First-principles data

compound  symmetry  system  measured  theory  remark  result
(10-10)-oriented α-quartz SiO2 surface  -  10.0 Å film  bulk SiO2 (P42/mnm): optical gap 8.75 eV (single crystal, 290 K, optical absorption threshold)  HSE06+D3(BJ)  -  computed smallest direct gap 5.623 eV
hexagonal WS2  P6_3/mmc  two-dimensional crystal, 1 layer  -  MS2  -  hole mass (harmonic mean over directions) 0.420 m_e
monoclinic Ti5MoIr6  Pm  neutral H interstitial defect, 24-atom cell, from the pure elements  -  DFT (PBE)  doubtful: it includes the strain energy of another functional's geometry  formation energy 0.15 eV
monoclinic InAlZnO4  Cm  -  -  DFT (PBE)  -  lattice constant a 5.705 Å; lattice constant b 3.295 Å; lattice constant c 8.859 Å; density 5.537 g/cm³; mean distance to the nearest neighbour 1.969 Å; mean distance from In to its 6 nearest neighbours 2.202 Å
Co3B  Pnma  -  band gap 0 eV (a metal, no gap)  r2SCAN+rVV10  -  computed band gap 0.00 eV
rhombohedral ordered Mo0.25W0.75S2  R3m  -  -  PBE+D3(BJ)  -  volume 17.3 Å³ per atom
Sb2Se2Te  R3m  -  -  DFT-LDA  doubtful: it includes the strain energy of another functional's geometry  formation energy -0.21 eV per atom
NaLiSr6Ir2O12  R32  -  -  PW91  doubtful: it includes the strain energy of another functional's geometry  formation energy -2.19 eV per atom
AlSb  -  neutral vacant Sb site in a sheet, 36-atom cell  -  DFT (PBEsol)  -  height between the outermost atoms 6.282 Å; mean outward shift of the defect site's first shell of neighbours -0.208 Å; largest shift of a host atom 0.331 Å
(110)-oriented chalcopyrite CuInSe2 surface  I-42d  8.2 Å film  bulk CuInSe2 (chalcopyrite, I-42d): band gap 1.04 eV  DFT (PBE)  -  computed band gap 0.70 eV
wurtzite GaAs  P63mc  Sn substituting for Ga, 1 in 24  -  DFT (r2SCAN)  doubtful: it includes the strain energy of another functional's geometry  substitution energy 1.59 eV
(010)-oriented monoclinic LaYSc2O6 surface  Cm  6.9 Å film  -  hybrid DFT (HSE06)  -  computed band gap 3.86 eV
Zr2PtSe2S4  -  two-dimensional crystal  -  HSE06@PBE  -  electron affinity 4.55 eV
Si2CGe  P63mc  Ga substituting for Si (3-fold site), 25% Ga  -  DFT (PBEsol)  -  lattice constant c 12.23 Å
(110)-oriented AlAs surface  -  16.2 Å film  bulk AlAs (F-43m): band gap 2.16 eV  DFT (PBE)  -  computed band gap 1.03 eV
monoclinic ordered PtSi0.25Ge0.75  Pm  -  -  DFT (PBEsol)  -  volume 15.9 Å³ per atom
monoclinic TiSn3S7Se  Cm  neutral Se antisite on the Sn site (next to 6 S), 24-atom cell  -  DFT (r2SCAN)  -  mean outward shift of the defect site's first shell of neighbours -0.038 Å; largest shift of a host atom 0.085 Å
(11-20)-oriented trigonal Ga2SiTe surface  P3m1  8.3 Å film  -  DFT (PBEsol)  -  ionization potential 4.92 eV
monoclinic TaNbMo4P6  Cm  -  -  DFT (r2SCAN)  -  lattice constant a 11.31 Å; lattice constant b 6.449 Å; lattice constant c 5.660 Å
ordered In0.5Al0.5Se  -  two-dimensional crystal  -  PET-MAD-S 1.6 (machine-learned potential)  -  formation energy -0.73 eV per atom
(100)-oriented orthorhombic Fe3Co2Pd surface  Cmmm  6.0 Å film  -  DFT (PBE)  -  mean distance to the nearest neighbour 2.473 Å; distance between the film's outermost nuclei 4.282 Å; shortest distance between two atoms 2.426 Å
(010)-oriented orthorhombic Hf4CN surface  Cmmm  15.1 Å film  -  DFT (PBEsol)  -  computed band gap 0.00 eV
(010)-oriented orthorhombic Ta3CN2 surface  Imm2  9.0 Å film  -  DFT (PBE)  -  density of states within about 0.2 eV of the Fermi level 0.502 states/eV per atom
trigonal TaNb2C3  P-3m1  Nb-site W, 1 in 8  -  DFT (PBE)  -  density of states within about 0.4 eV of the Fermi level 0.349 states/eV per atom
(11-20)-oriented trigonal ordered ZnSe0.5S0.5 surface  P3m1  9.7 Å film  -  PET-MAD-S 1.6 (machine-learned potential)  -  surface energy 0.41 J/m²
(0001)-oriented rhombohedral B6P surface  R-3m  7.9 Å film  -  optB88-vdW  doubtful: it includes the strain energy of another functional's geometry  surface energy 3.09 J/m²
monoclinic Sn3S5Se  Cm  two-dimensional crystal, 1 layer  -  PBE+D3(BJ)  -  cleavage energy 0.32 J/m²
monoclinic Au2Ag3Pd3In2  Pm  -  -  LAK  doubtful: it includes the strain energy of another functional's geometry  energy of mixing from AuAg3In and AuPd3In in the R3m structure -33.20 meV/atom
t-ZrO2  -  -  a = 5.11 Å (tetragonal, face-centred fluorite-type cell), density 6.1 g/cm³ (tetragonal, theoretical density)  DFT-LDA  -  lattice constant a 3.543 Å; lattice constant c 5.105 Å; density 6.387 g/cm³; mean distance to the nearest neighbour 2.053 Å; shortest distance between two atoms 2.053 Å
CrB-type NiB  -  Ni-site Cu, 1 in 12  -  DFT (PBEsol)  -  density of states within about 0.4 eV of the Fermi level 0.323 states/eV per atom
WPt6Al6  Cm  neutral Al vacancy (site 1 of 4), 26-atom cell, from the pure elements  -  PET-OMat-S (machine-learned potential)  -  formation energy 1.84 eV
cubic Mg2Si  Fm-3m  neutral Mg antisite on the Si site, 24-atom cell  -  hybrid DFT (HSE06)  -  computed gap between filled and empty levels 0.000 eV; net spin moment of the cell 0.000 μB; largest spin moment on one atom 0.000 μB